Simulation summary

[PET-OMat-S (machine-learned potential)] fcc Cu: bulk modulus K = 145 GPa; vs experimental value: bulk modulus 135.3 GPa (single crystal, from literature single-crystal elastic constants)
[GGA-PBE] GeHfO4 (P2_1): mass per unit volume = 3.980 g/cm³, average nearest-neighbor distance ⟨dNN⟩ = 1.820 angstrom, length of lattice vector a = 6.120 angstrom, b = 5.297 angstrom, c lattice constant = 8.111 angstrom, lattice angle β of the conventional cell = 90.03 °
[PW91] FeMn2 (P-3m1) (remark: doubtful): density of states within about 0.2 eV of the Fermi energy = 1.792 states/eV per atom, average Fermi velocity = 2.816 10⁵ m/s
[SevenNet-l3i5 (machine-learned potential)] C4Ta3W (C2/c): average volume per atom = 11.1 A^3/atom
[PET-OMat-S (machine-learned potential)] Fe3Pt2Co3 (P-4m2): average volume per atom = 12.6 A^3/atom
[r2SCAN+D4] Al3AsNP (P3m1), +2.4% [0001] uniaxial strain, lateral dimensions fixed: strain energy per atom = 7.271 meV per atom, σ_uniaxial (tensile > 0) = 5.548 GPa
[EAM (force field)] Al3Cu (Pm-3m): Debye characteristic temperature from elastic data = 430.3 K
[SevenNet-l3i5 (machine-learned potential)] Ga2S2Se (P-3m1) (remark: doubtful: it includes the strain energy of another functional's geometry): formation enthalpy = -0.45 eV atom⁻¹